Compound & Space group & System & Functional & Remark & Work function [eV] & expt. \\
\hline
Fe$_{5}$PtNi$_{4}$(110) & Pmmm & 8.4 Å thick & AM05 & - & 4.79 & - \\
HfVGe & - & (001)-oriented film, roughly 7 angstroms thick, using the ordered phase's crystallographic axes, outermost germanium atoms replaced by lead & DFT (PBE) & - & 3.65 & - \\
MoGeSi(110) & I4mm & 4.6 Å thick & DFT (PBEsol) & - & 4.31 & - \\
W5Mo & Cmmm & (010) surface, 4.5 Å film & DFT (LDA) & - & 4.60 & - \\
Ni$_{2}$InSb(100) & Pmn2$_{1}$ & 5.8 Å thick & DFT (LDA) & - & 4.75 & - \\
ScBN2 & C2/m & (001) surface, 9.8 Å film & DFT (PBE) & - & 4.32 & - \\
D022-TiGa$_{3}$(100) & - & 7.5 Å thick & DFT (LDA) & - & 4.55 & - \\
W2Mo & Cmmm & (010) surface, 14.3 Å film & DFT (r2SCAN) & - & 3.93 & - \\
tungsten mononitride(10$\bar{1}$0) & P6$_{3}$mc & 7.5 Å thick & DFT (PBE) & - & 4.42 & WN (phase not stated): work function 5 eV (capacitor top electrode material) \\
FeSi-type ruthenium monosilicide(001) & - & 4.7 Å thick & DFT (r2SCAN) & - & 4.56 & - \\
RuNiSi$_{4}$(101) & P4/mmm & 12.7 Å thick & r²SCAN+rVV10 & - & 5.17 & - \\
NiPtGeSi(100) & Pmn2$_{1}$ & 3.6 Å thick & DFT (PBEsol) & - & 4.87 & - \\
Ta$_{2}$CN(11$\bar{2}$0) & P3m1 & 9.7 Å thick & DFT (LDA) & - & 4.10 & - \\
MnP-type PdSi & Pnma & (010) surface, 6.8 Å film & PW91 & - & 4.60 & - \\
GeSnI$_{4}$ & - & Ag at the Sn position (Ag$_{\mathrm{Sn}}$) in a sheet, 25% Ag doping & DFT (LDA) & - & 6.03 & - \\
NbSTe & R3m & sheet, 1 layer & DFT (PBE) & doubtful & 5.00 & - \\
NiRu(110) & P4/mmm & 10.9 Å thick & DFT (PBEsol) & - & 5.02 & - \\
Li$_{2}$FeNiO$_{4}$(100) & I$\bar{4}$m2 & 3.9 Å thick & PW91 & doubtful & 4.38 & - \\
LiZn(110) & Pm$\bar{3}$m & 8.6 Å thick & DFT (PBEsol) & - & 3.29 & - \\
gallium bismuthide(001) & P4/nmm & 14.1 Å thick & DFT (PBE) & - & 4.26 & - \\
tungsten digermanide(001) & I4/mmm & 12.3 Å thick & DFT (r2SCAN) & - & 4.59 & - \\
TiTaN$_{2}$(10$\bar{1}$0) & P$\bar{3}$m1 & 5.1 Å thick & DFT (PBEsol) & - & 4.23 & - \\
TiVSi$_{4}$(110) & F222 & 8.1 Å thick & DFT (r2SCAN) & - & 4.14 & - \\
cubic palladium diselenide(010) & - & 9.4 Å thick & DFT (PBE) & - & 4.85 & PdSe2 (puckered pentagonal layered, Pbca): work function 4.88 eV (film, 20 layers, Kelvin probe force microscopy) \\
MnP-type chromium phosphide(100) & - & 7.9 Å thick & DFT (PBEsol) & doubtful & 4.97 & - \\
Mn3Ir & P63/mmc & (10-10) surface, 13.3 Å film & DFT (PBEsol) & doubtful & 4.94 & - \\
Pt2B & P63/mmc & (10-10) surface, 5.1 Å film & DFT (PBE) & - & 5.59 & - \\
D023 ZrAl3 & I4/mmm & (100) surface, 6.0 Å film & DFT (PBEsol) & - & 4.35 & ZrAl3 (phase not stated): work function 3.31 eV (1400 K, approximate) \\
body-centered cubic tantalum(001) & - & 14.8 Å thick & DFT (r2SCAN) & - & 3.81 & work function 4.15 eV (single crystal, (001) face) \\
palladium ditelluride(111) & Pa$\bar{3}$ & 7.6 Å thick & hybrid DFT (HSE06) & - & 4.88 & - \\
Co$_{2}$GeSi(100) & P2$_{1}$ & 8.9 Å thick & DFT (LDA) & - & 4.82 & - \\
hcp zinc(10$\bar{1}$0) & - & 13.6 Å thick & DFT (PBEsol) & - & 4.36 & Zn (hcp, P63/mmc): work function 4.3 eV \\